| compound | space group | case | method | result | lab value |
|---|---|---|---|---|---|
| TiPtAl2 | P3m1 | - | r2SCAN | shear modulus (Hill average) 57.96 GPa; Young's modulus (Hill average) 152.3 GPa; elastic constant C11 200.9 GPa; elastic constant C12 103.0 GPa; elastic constant C13 86.85 GPa; elastic constant C33 278.1 GPa | - |
| vacancy-ordered double perovskite Rb2PtCl6 | - | - | PET-MAD-S 1.6 (machine-learned potential) | shear modulus (Hill average) 7.78 GPa; Young's modulus (Hill average) 19.57 GPa; elastic constant C11 20.52 GPa; elastic constant C12 9.89 GPa; elastic constant C44 10.04 GPa; Poisson's ratio (Hill average) 0.257 | - |
| Li2Zn2AsP | P-4m2 | - | PET-OMAD-S (machine-learned potential) | shear modulus (Hill average) 46.94 GPa; Young's modulus (Hill average) 112.5 GPa; highest zone-centre vibration of the computed cell 390.1 cm⁻¹; energy of mixing from LiZnP and LiZnAs in the F-43m structure 4.751 meV/atom; Poisson's ratio (Hill average) 0.199; longitudinal speed of sound in a polycrystal 5.376 km/s | - |
| NaSnP | P63mc | - | PBEsol | shear modulus (Hill average) 20.39 GPa; Young's modulus (Hill average) 50.83 GPa; elastic constant C11 82.87 GPa; elastic constant C12 20.55 GPa; elastic constant C13 16.12 GPa | - |
| Ru3Mo | P4/mmm | on the lattice of W3Mo | CHGNet 0.3.0 (machine-learned potential) | shear modulus (Hill average) 14.35 GPa; Young's modulus (Hill average) 41.96 GPa; elastic constant C11 218.3 GPa; elastic constant C12 154.1 GPa; elastic constant C13 185.3 GPa; elastic constant C33 192.9 GPa | - |
| Ba2SeS | P4/mmm | - | PET-OMAD-S (machine-learned potential) | shear modulus (Hill average) 22.11 GPa; Young's modulus (Hill average) 55.99 GPa; highest zone-centre vibration of the computed cell 144.3 cm⁻¹; energy of mixing from BaS and BaSe in the Fm-3m structure 11.55 meV/atom; Poisson's ratio (Hill average) 0.266; longitudinal speed of sound in a polycrystal 3.818 km/s | - |
| Ta2RuCu | I4/mmm | - | PET-OMAD-S (machine-learned potential) | shear modulus (Hill average) 57.25 GPa; Young's modulus (Hill average) 157.8 GPa; elastic constant C11 246.5 GPa; elastic constant C12 190.1 GPa; elastic constant C13 194.2 GPa; elastic constant C33 309.4 GPa | - |
| Sr2NH | R-3m | - | PBEsol | shear modulus (Hill average) 31.59 GPa; Young's modulus (Hill average) 76.59 GPa; elastic constant C11 108.2 GPa; elastic constant C12 26.58 GPa; elastic constant C13 20.07 GPa | - |
| BaSr3O4 | Pm-3m | - | LDA | shear modulus (Hill average) 55.40 GPa; Young's modulus (Hill average) 139.9 GPa; highest zone-centre vibration of the computed cell 318.8 cm⁻¹; energy of mixing from SrO and BaO in the Fm-3m structure 49.37 meV/atom; Poisson's ratio (Hill average) 0.263; longitudinal speed of sound in a polycrystal 5.577 km/s | - |
| fcc Sr | - | - | PBEsol | shear modulus (Hill average) 6.45 GPa; Young's modulus (Hill average) 16.53 GPa; elastic constant C11 15.81 GPa; elastic constant C12 10.96 GPa; elastic constant C44 12.12 GPa; Poisson's ratio (Hill average) 0.281 | shear modulus = 6.03 GPa, Young's modulus = 15.7 GPa, C11 = 17 GPa (from measured phonon spectra), C12 = 12.04 GPa (from measured phonon spectra), C44 = 9.9 GPa (from measured phonon spectra), Poisson's ratio = 0.28 (α (A1), 298 K) |
| HfWAlC | P-6m2 | - | PET-OMAD-S (machine-learned potential) | shear modulus (Hill average) 106.4 GPa; Young's modulus (Hill average) 264.1 GPa; elastic constant C11 298.0 GPa; elastic constant C12 91.29 GPa; elastic constant C13 117.6 GPa; elastic constant C33 280.6 GPa | - |
| CaGaSiH | P3m1 | -1.5% biaxial strain in the (0001) plane | PBEsol | shear modulus (Hill average) 47.62 GPa; Young's modulus (Hill average) 115.1 GPa; elastic constant C11 180.6 GPa; elastic constant C12 55.30 GPa; elastic constant C13 27.81 GPa; elastic constant C33 74.62 GPa | - |
| monoclinic HfO2 | P21/c | - | PET-OMAD-S (machine-learned potential) | shear modulus (Hill average) 98.64 GPa; Young's modulus (Hill average) 252.2 GPa; Poisson's ratio (Hill average) 0.278; longitudinal speed of sound in a polycrystal 5.588 km/s; transverse speed of sound in a polycrystal 3.097 km/s; elastic Debye temperature 457.3 K | shear modulus = 109.2 GPa (powder, sonic resonance at room temperature), Young's modulus = 283.6 GPa (powder, sonic resonance at room temperature), Debye temperature = 484 K (polycrystal, from elastic constants, from sonic-resonance elastic moduli); HfO2 (phase not stated): Poisson's ratio = 0.25 (bulk value) |
| Al2BP3 | P3m1 | - | PBEsol | shear modulus (Hill average) 54.96 GPa; Young's modulus (Hill average) 139.0 GPa; elastic constant C11 166.6 GPa; elastic constant C12 53.31 GPa; elastic constant C13 54.51 GPa | - |
| chalcopyrite CuGaTe2 | - | - | PET-OMAD-S (machine-learned potential) | shear modulus (Hill average) 22.39 GPa; Young's modulus (Hill average) 58.90 GPa; elastic constant C11 71.30 GPa; elastic constant C12 44.41 GPa; elastic constant C13 44.01 GPa; elastic constant C33 71.26 GPa | Young's modulus = 60.4 GPa (chalcopyrite, ultrasound) |
| CsCl-type ScMg | - | - | PET-MAD-S 1.6 (machine-learned potential) | shear modulus (Hill average) 32.03 GPa; Young's modulus (Hill average) 79.68 GPa; elastic constant C11 69.63 GPa; elastic constant C12 42.95 GPa; elastic constant C44 56.76 GPa; Poisson's ratio (Hill average) 0.244 | - |
| B1 PbSe | - | - | r2SCAN | shear modulus (Hill average) 29.78 GPa; Young's modulus (Hill average) 75.34 GPa; elastic constant C11 131.1 GPa; elastic constant C12 14.54 GPa; elastic constant C44 18.33 GPa; Poisson's ratio (Hill average) 0.265 | shear modulus = 25.4 GPa, Young's modulus = 64.8 GPa, C11 = 123.7 GPa (300 K), C12 = 19.8 GPa (rock salt, 195.8 K), C44 = 16.42 GPa (rock salt, 195.8 K), Poisson's ratio = 0.27 (polycrystal, PECS sintered) |
| calcite-type GaBO3 | R-3c | - | PET-OMat-S (machine-learned potential) | shear modulus (Hill average) 96.23 GPa; Young's modulus (Hill average) 244.4 GPa; elastic constant C11 399.8 GPa; elastic constant C12 141.3 GPa; elastic constant C13 81.64 GPa; elastic constant C33 248.6 GPa | - |
| rock-salt CaSe | Fm-3m | -1.2% biaxial strain in the (001) plane | PBEsol | shear modulus (Hill average) 36.59 GPa; Young's modulus (Hill average) 90.39 GPa; energy relative to the unstrained cell 3.516 meV/atom; mean in-plane stress, positive in tension -1.702 GPa; Poisson's ratio (Hill average) 0.235 | - |
| GeSi2 | P3m1 | - | PBEsol | shear modulus (Hill average) 59.12 GPa; Young's modulus (Hill average) 144.2 GPa; elastic constant C11 172.7 GPa; elastic constant C12 47.46 GPa; elastic constant C13 37.34 GPa | - |
| LiTaO3 | P6322 | - | PBEsol | shear modulus (Hill average) 118.8 GPa; Young's modulus (Hill average) 295.4 GPa; Poisson's ratio (Hill average) 0.243; longitudinal speed of sound in a polycrystal 6.605 km/s; transverse speed of sound in a polycrystal 3.848 km/s | LiTaO3 (R3c): Young's modulus = 200 GPa (approximate value), longitudinal speed of sound = 6.19 km/s, transverse speed of sound = 3.6 km/s; LiTaO3 (trigonal, R3c): shear modulus = 92.02 GPa (298 K, Hill average of single-crystal elastic constants), Poisson's ratio = 0.207 (298 K, Hill average of single-crystal elastic constants) |
| rock-salt ScN | Fm-3m | - | PBEsol | shear modulus (Hill average) 165.5 GPa; Young's modulus (Hill average) 394.4 GPa; elastic constant C11 426.3 GPa; elastic constant C12 106.3 GPa; elastic constant C44 169.3 GPa; highest zone-centre vibration of the computed cell 534.6 cm⁻¹ | - |
| pyrite-type RuS2 | - | - | PET-OMAD-S (machine-learned potential) | shear modulus (Hill average) 119.5 GPa; Young's modulus (Hill average) 291.3 GPa; elastic constant C11 397.2 GPa; elastic constant C12 60.16 GPa; elastic constant C44 94.67 GPa; Poisson's ratio (Hill average) 0.219 | - |
| BeCl2 | P3121 | - | PET-OMAD-S (machine-learned potential) | shear modulus (Hill average) 14.31 GPa; Young's modulus (Hill average) 35.17 GPa; elastic constant C11 31.47 GPa; elastic constant C12 12.28 GPa; elastic constant C13 12.84 GPa; elastic constant C33 65.44 GPa | - |
| NbMo2 | I4/mmm | - | PET-OMAD-S (machine-learned potential) | shear modulus (Hill average) 79.21 GPa; Young's modulus (Hill average) 212.6 GPa; elastic constant C11 376.4 GPa; elastic constant C12 147.1 GPa; elastic constant C13 151.0 GPa; elastic constant C33 362.7 GPa | - |
| TiTaMoAl5 | P4/mmm | - | PET-OMAD-S (machine-learned potential) | shear modulus (Hill average) 66.43 GPa; Young's modulus (Hill average) 169.7 GPa; elastic constant C11 182.9 GPa; elastic constant C12 129.5 GPa; elastic constant C13 84.27 GPa; elastic constant C33 185.2 GPa | - |
| B2 NiAl | Pm-3m | under 2.5 GPa | PET-OMAD-S (machine-learned potential) | shear modulus (Hill average) 65.26 GPa; Young's modulus (Hill average) 173.2 GPa; elastic constant C11 201.2 GPa; elastic constant C12 149.9 GPa; elastic constant C44 119.7 GPa; Poisson's ratio (Hill average) 0.327 | NiAl (B2, Pm-3m) at ambient pressure: shear modulus = 71.5 GPa (298 K), C11 = 211.5 GPa; NiAl (Pm-3m) at ambient pressure: Young's modulus = 190 GPa, C12 = 135.4 GPa (single crystal), Poisson's ratio = 0.307; NiAl (β2 (CsCl type), Pm-3m) at ambient pressure: C44 = 113 GPa (single crystal, 298 K) |
| PbF2 | Fm-3m | under 15 GPa | PET-OMAD-S (machine-learned potential) | shear modulus (Hill average) 18.51 GPa; Young's modulus (Hill average) 53.19 GPa; elastic constant C11 166.6 GPa; elastic constant C12 128.2 GPa; elastic constant C44 18.08 GPa; Poisson's ratio (Hill average) 0.437 | PbF2 (cubic, Fm-3m) at ambient pressure: C12 = 47.2 GPa (single crystal, 300 K), C44 = 24.52 GPa (single crystal); PbF2 (fluorite, Fm-3m) at ambient pressure: shear modulus = 22.43 GPa (single crystal, 298 K, Hill average of single-crystal constants, resonance), C11 = 88.8 GPa (single crystal); PbF2 (β, Fm-3m) at ambient pressure: Young's modulus = 60.6 GPa, Poisson's ratio = 0.33 |
| TaNbN2 | P-6m2 | - | PBEsol | shear modulus (Hill average) 242.2 GPa; Young's modulus (Hill average) 590.4 GPa; elastic constant C11 637.4 GPa; elastic constant C12 219.8 GPa; elastic constant C13 153.5 GPa; elastic constant C33 833.9 GPa | - |
| HT-LiCoO2 | - | under 5 GPa | PBEsol | shear modulus (Hill average) 102.2 GPa; Young's modulus (Hill average) 258.4 GPa; elastic constant C11 399.3 GPa; elastic constant C12 130.5 GPa; elastic constant C13 96.66 GPa; elastic constant C33 251.3 GPa | LiCoO2 (R-3m) at ambient pressure: shear modulus = 80 GPa (pulse-echo ultrasound), Young's modulus = 198 GPa (pulse-echo ultrasound) |
| Sc2GaN3 | I4/mmm | - | PET-OMAD-S (machine-learned potential) | shear modulus (Hill average) 148.4 GPa; Young's modulus (Hill average) 358.5 GPa; elastic constant C11 408.6 GPa; elastic constant C12 58.38 GPa; elastic constant C13 136.1 GPa; elastic constant C33 360.2 GPa | - |
| Ta2NbCN2 | P3m1 | - | PET-OMat-S (machine-learned potential) | shear modulus (Hill average) 192.0 GPa; Young's modulus (Hill average) 477.9 GPa; elastic constant C11 553.4 GPa; elastic constant C12 162.4 GPa; elastic constant C13 170.2 GPa; elastic constant C33 714.4 GPa | - |